First-principles data

Hf1 Mo1 Pd1 Zr1 [No. 99] | DFT (r2SCAN) | enthalpy of formation: -0.4 eV atom⁻¹
Ni1 O2 [No. 186], ε_biax = -1.5% in the (0001) plane | rVV10 (remark: doubtful: it relaxed to a cell whose proportions differ from the given one's by over 8%) | cell volume per atom: 10 Å³/atom
MgO2 [Pa-3], -4.5% biaxial strain in the (001) plane, other dimensions held | HISS (remark: without LO-TO splitting) | highest optical phonon frequency at Γ: 1102 cm^-1
LaThN2I [P21/m], at 2 GPa | DFT (PBEsol) | lowest zone-center optical phonon frequency (negative if imaginary): 45.24 cm^-1
Ag1 Au2 Cu1 In1 [No. 156] | DFT (LDA) | electronic DOS in a window of about ±0.2 eV centered on the Fermi energy: 0.299 states/eV per atom
Pt3 Se4 Te2 [No. 156], +1.6% strain along [11-20], no Poisson relaxation | r2SCAN+D3(BJ) | electronic DOS in a window of about ±0.2 eV centered on the Fermi energy: 0.294 states/eV per atom | strain energy per atom: 3.045 meV atom⁻¹ | stress along the uniaxial loading direction (positive for tension): 2.748 GPa
Ag1 Ca2 O4 Sc1 [No. 123] | DFT (r2SCAN) | cell volume per atom: 16 Å³/atom
CaSnF6 [P312], at 4 GPa | GW (G₀W₀@PBE) | calculated bandgap energy: 9.7 eV
HfTi2 [P6/mmm] | DFT (r2SCAN) | electronic DOS in a window of about ±0.2 eV centered on the Fermi energy: 0.770 states/eV per atom | mean Fermi velocity ⟨v_F⟩: 2.531 10⁵ m/s | free-carrier plasma energy averaged over all directions: 2.763 eV | bare in-plane plasma frequency ω_p,ab: 2.837 eV | intraband plasma frequency ω_p (E ∥ c): 2.609 eV | mean ρ_0 × λ over crystal directions: 18.78 10⁻¹⁶ Ω m²
Al1 Hf1 Ni1 Ru1 [No. 216] | DFT (PBEsol) | C44: 91.01 GPa | ν_H: 0.371 | longitudinal sound speed in the polycrystalline material: 5.014 km s⁻¹ | speed of sound (shear waves, polycrystal): 2.274 km s⁻¹ | θ_D from elastic constants: 313.7 K
Al2 As1 In1 P2 [No. 8] | DFT (r2SCAN) | m_h* (harmonic average over directions): 0.305 m₀ | isotropic shear modulus μ (Hill approximation): 43.53 GPa | E_VRH: 110.2 GPa | ν_H: 0.266 | Vickers hardness H_V from an empirical formula: 6.573 GPa
vacancy-ordered double perovskite Cs2PbCl6 [No. 225] | DFT (r2SCAN) | cell volume per atom: 33 Å³/atom [measured: volume 31.57 Å³/atom (diffraction)]
Ga1 In1 S1 Se2 [No. 9] | DFT (r2SCAN) | cell length a: 6.909 Å | length of lattice vector b: 11.85 Å | unit-cell parameter c: 6.891 Å | ρ: 4.687 g/cm3 | mean nearest-neighbour distance: 2.345 Å | cell angle beta (conventional cell): 109.8 deg
Ba2N [P4/nmm] | DFT (r2SCAN) | cell volume per atom: 45 Å³/atom [measured: Ba2N (R-3m): volume 35.03 Å³/atom (293 K, diffraction)]
Hg1 Te1 [No. 154], ε_biax = +2% in the (11-20) plane | optB88-vdW | cell volume per atom: 33 Å³/atom [measured: unstrained Hg1 Te1 (F-43m): volume 33.70 Å³/atom (diffraction)]
In1 La1 Sn1 Sr1 [No. 216] | DFT (PBEsol) | enthalpy of formation: -0.6 eV atom⁻¹